Computed values

Compound & Symmetry & Case & experiment & Theory & Remark & Result \\
\hline
GdCuO2 & P63/mmc & - & - & PBEsol+SOC & - & largest spin moment on one atom 6.717 μB; largest orbital moment on one atom, in size 0.025 μB \\
Rb3MnO4 & I-42m & - & - & TPSS & - & largest spin moment on one atom 1.572 μB \\
Na2Co2O3F2 & C2 & - & - & DFT (r2SCAN) & - & largest spin moment on one atom 2.840 μB \\
trigonal CrSCl & P3m1 & at 2 GPa & - & SCAN0 & - & largest spin moment on one atom 3.097 μB \\
orthorhombic BaYb2NiO5 & Immm & -0.75% uniaxial strain along [001] & - & DFT (r2SCAN) & 4f moments left out & largest spin moment on one atom 1.640 μB; energy relative to the unstrained cell 0.533 meV/atom; uniaxial stress, positive in tension -1.584 GPa \\
rhombohedral RuGaH6 & R-3 & - & - & HSE03 & - & largest spin moment on one atom 0.968 μB \\
tetragonal Cs2MnF5 & P4/mmm & - & - & r²SCANh & not the ground state & largest spin moment on one atom 3.756 μB \\
tetragonal Sr2HfNiO6 & P4/mmm & P4/mmm order with 33% unlike pairs & - & PBEsol+SOC & - & largest spin moment on one atom 0.322 μB; largest orbital moment on one atom, in size 0.096 μB \\
monoclinic Li2CoS2O8 & - & - & ordered moment = 3.33 μB (for Co, 1.85 K, neutron powder diffraction) & DFT (r2SCAN) & - & largest spin moment on one atom 2.740 μB \\
CdCr2SnO6 & R3 & - & - & mTASK & - & largest spin moment on one atom 3.122 μB \\
cubic Cr4AgHgSe8 & F-43m & spins up-up-down-down & - & DFT (r2SCAN) & - & largest spin moment on one atom 2.843 μB; energy relative to the parallel start 77.31 meV per Cr atom \\
monoclinic MgVSe2 & C2/m & - & - & hybrid DFT (HSE06) & - & largest spin moment on one atom 2.640 μB \\
tetragonal Ca2NiN2 & I4/mmm & +2.4% shear strain between [001] and [110] & - & hybrid DFT (HSE06) & - & largest spin moment on one atom 1.248 μB; energy relative to the unstrained cell 1.003 meV/atom; shear stress 0.868 GPa \\
monoclinic VPtS4 & Cm & spins parallel & - & rev-vdW-DF2 & - & largest spin moment on one atom 0.983 μB \\
tetragonal CoNi5Cu4 & P4/mmm & - & - & MS1 & - & largest spin moment on one atom 1.935 μB \\
tetragonal Cs2IrCl2Br4 & I4/mmm & - & - & LAK & - & largest spin moment on one atom 0.736 μB \\